First-principles data

We ran SevenNet-0 (machine-learned potential) on MnRhNiIn in No. 47 and found that its volume is 15 Å³/atom.
When Ba3GaAlSn2 in No. 44 is calculated with DFT (r2SCAN), the volume is 36 Å³/atom.
Experiment gives VSe (P63/mmc) a volume of 16.59 Å³/atom (diffraction). When VSe in Cmcm is calculated with MACE-MPA-0 (machine-learned potential) (remark: doubtful: it relaxed to a cell whose proportions differ from the given one's by over 8%), the volume is 18 Å³/atom.
We ran hybrid DFT (HSE06) on Mg2ZnSe2Te in No. 119 and found that its volume is 27 Å³/atom.
When CoNiAlSi2 in No. 8 is calculated with DFT (r2SCAN), the volume is 12 Å³/atom.
When Sr2WAgO6 in No. 12 (under uniaxial strain of +3.6% in the [001] direction) is calculated with DFT (PBEsol), the volume is 14 Å³/atom.
We ran DFT-LDA on CsRbNaYCl6 in No. 216 and found that its volume is 28 Å³/atom.
When Hf2CoSi2 in No. 12 ((001) biaxial strain, ε = -1.5%) is calculated with SevenNet-0 (machine-learned potential), the volume is 15 Å³/atom.
In the lab, unstrained SiSe2 (Ibam) shows a volume of 28.28 Å³/atom (diffraction). We ran HSE06+D3 on SiSe2 in No. 72 (under uniaxial strain of +1.5% in the [100] direction) and found that its volume is 30 Å³/atom.
We ran WC on SnPtO4 in No. 10 and found that its volume is 12 Å³/atom.
Experimentally, unstrained RhIn (Pm-3m) has a volume of 16.32 Å³/atom (diffraction). When CsCl-type RhIn in Pm-3m (+1.5% biaxial strain in the (001) plane) is calculated with SG4, the volume is 16 Å³/atom.
When Ga2Al5Sb7 in R3m (-1% biaxial strain in the (0001) plane) is calculated with DFT (r2SCAN), the volume is 29 Å³/atom.
Experiment gives Y3TaO7 (C2221) a volume of 13.17 Å³/atom (diffraction). We ran DFT (PBEsol) on Y3TaO7 in No. 63 and found that its volume is 13 Å³/atom.
In experiments on SiO2 (P3221), the volume is 12.55 Å³/atom (diffraction). We ran r2SCAN+D3(BJ) on fluorite-type SiO2 and found that its volume is 8 Å³/atom.
When Lu4Sb2BiAs in R-3m (R-3m order with 20% unlike pairs) is calculated with DFT (r2SCAN), the volume is 27 Å³/atom.
When Ge6PbTe8 in No. 148 is calculated with r2SCAN+rVV10, the volume is 31 Å³/atom.